compound; space group; case; observed; theory; remark; result
Ni6CoMn; P4/mmm, No. 123; -; -; LAK; -; magnetic moment 1.28 μB per atom
Nb2W2GeSi7; Pm, No. 6; -; -; MACE-MPA-0 (machine-learned potential); -; lowest optical phonon at the zone centre (negative if imaginary) 125.5 cm⁻¹
face-centered cubic Pt; -; -; C11 = 346.7 GPa (single crystal, 300 K), C12 = 251 GPa (fcc), C44 = 76.5 GPa (single crystal, 300 K); GFN1-xTB (tight binding); -; "elastic constant C11 198.2 GPa; elastic constant C12 189.6 GPa; elastic constant C44 -20.44 GPa"
SnAuMgLi; F-43m, No. 216; -; -; DFT (r2SCAN); without LO-TO splitting; highest zone-center phonon 302 cm⁻¹
2H-WSSe; P63mc; +5.4% shear strain between [0001] and [11-20]; WSSe (P3m1): optical gap = 1.89 eV (film, 1 layer, 4 K, reflectance contrast and photoluminescence); GW (G0W0@PBEsol); -; calculated band gap 1.12 eV
PtSe2; -; sheet; -; DFT (r2SCAN); -; mean in-plane Young's modulus of the sheet 75.65 N/m
InMgTe2I; P2/m, No. 10; -; -; PET-MAD-S 1.6 (machine-learned potential); -; lowest optical phonon at the zone centre (negative if imaginary) -42.65 cm⁻¹
AlGaN2; Pmn21, No. 31; at 6 GPa; -; SevenNet-l3i5+D3(BJ) (machine-learned potential); -; volume 10.6 Å³ per atom
LiFeVF6; P42nm; -; -; DFT (r2SCAN); -; magnetic moment 0.00 μB per atom
Ga5Sb4Bi; Cm, No. 8; -; -; r2SCAN+rVV10; doubtful: it includes the strain energy of another functional's geometry; formation energy -0.14 eV per atom
Pd3Co; P4/mmm, No. 123; at 8 GPa; Pd3Co (alloy, Fm-3m) at ambient pressure: saturation moment per atom = 0.85 μB (magnetic induction); DFT-PBEsol; -; magnetic moment 0.71 μB per atom
K2CuBiBr6; Fm-3m; -; -; DFT-PBE; -; "density 4.090 g/cm³; mean distance to the nearest neighbour 2.920 Å; lattice constant a 11.05 Å; mean distance from the Br site to its 2 nearest neighbours 2.762 Å"
YCl3; P63/m, No. 176; -2.4% uniaxial strain along [0001], other dimensions held; -; DFT (r2SCAN); -; "mean distance to the nearest neighbour 2.736 Å; shortest distance from Y to its first shell of neighbours 2.736 Å; longest distance from Y to its first shell of neighbours 3.010 Å"
TaTiC2; P4/mmm; +0.8% uniaxial strain along [100]; -; SCAN; -; "density of states within about 0.2 eV of the Fermi level 0.279 states/eV per atom; mean Fermi velocity 7.418 10⁵ m/s"
Cd3Mg2S4Te; I-4m2, No. 119; -; -; PET-OMat-S (machine-learned potential); -; "elastic constant C44 19.93 GPa; Poisson's ratio (Hill average) 0.351; longitudinal speed of sound in a polycrystal 4.202 km/s; transverse speed of sound in a polycrystal 2.013 km/s; elastic Debye temperature 225.6 K"
HfZn2GeO6; R3, No. 146; -; -; DFT-PBE; -; hole mass (harmonic mean over directions) 3.485 m_e
hexagonal close-packed Tc; -; at 20 GPa; Tc (P63/mmc) at ambient pressure: volume = 14.30 Å³/atom (diffraction); DFT-PBE; -; volume 13.6 Å³ per atom
InSc4YN6; Cm, No. 8; -4.5% uniaxial strain along [010]; -; DFT (LDA); -; calculated band gap 0.43 eV
delafossite CuRhO2; R-3m; +1.2% biaxial strain in the (0001) plane; unstrained CuRhO2 (R-3m): volume = 11.71 Å³/atom (diffraction); DFT-PBE; -; volume 12.2 Å³ per atom
HfSn3O8; P2/m, No. 10; -; -; DFT-PBE; -; hole mass (harmonic mean over directions) 1.577 m_e
In2GeSiO7; Cm, No. 8; +3.6% biaxial strain in the (001) plane; -; GW (G0W0@PBE); -; calculated band gap 3.92 eV
Bi4NO4I; C2/m, No. 12; -; -; TPSS; -; calculated band gap 0.38 eV
Ti2TaHfSi4; Pmmm, No. 47; -; -; rev-vdW-DF2; -; formation energy -0.43 eV per atom
Mo2W2SSe7; P3m1, No. 156; -0.5% biaxial strain in the (0001) plane; -; PBE+D3(BJ); -; volume 19.3 Å³ per atom
Os2P2NCl; Pc, No. 7; -2.25% uniaxial strain along [010]; -; HSE06@PBE; -; calculated band gap 0.72 eV
VCrSe4; Imma, No. 74; at 0.5 GPa; -; DFT-PBE; -; volume 20.8 Å³ per atom
NbTaN2; P3m1, No. 156; -; -; PET-OMat-S (machine-learned potential); -; lowest optical phonon at the zone centre (negative if imaginary) 77.78 cm⁻¹
WNbS3Te; Pmm2, No. 25; -; -; vdW-DF-cx; -; density of states within about 0.4 eV of the Fermi level 0.457 states/eV per atom
TiSi2O6; C2, No. 5; +0.5% biaxial strain in the (100) plane; -; DFT-PBE; -; calculated smallest direct gap 4.361 eV
TaYO4; Cmmm, No. 65; -; TaYO4 (C2/c): optical gap = 5.0 eV (single crystal, absorption edge from Tauc plots of polarized transmittance); DFT-PBE; -; calculated smallest direct gap 2.801 eV
Nb2KRbO6; P4/mmm, No. 123; -0.8% uniaxial strain along [001]; -; DFT (r2SCAN); -; "energy relative to the unstrained cell 1.021 meV/atom; uniaxial stress, positive in tension -3.180 GPa"
Li4OI2; -; sheet, +2.25% biaxial strain in its plane; -; DFT-PBEsol; -; ionization energy 5.94 eV